SrSn₄Se₂S₃ (space group Immm)
functional: vdW-DF2
theoretical electronic band gap: 0.6 eV

Nb₃Rh intermetallic (space group Fm-3m)
functional: HISS
theoretical electronic band gap: 0.0 eV
experiment: Nb3Rh (Pm-3n): band gap = 0 eV (a metal, no gap)

HfTiZrPd intermetallic (space group P4mm)
functional: SOGGA11
theoretical electronic band gap: 0.0 eV

cadmium tin zinc telluride CdSnZn₂Te₄ (space group C2/m), under biaxial strain of +3% in the (010) plane, other dimensions fixed
functional: r2SCAN+SOC
theoretical electronic band gap: 0.0 eV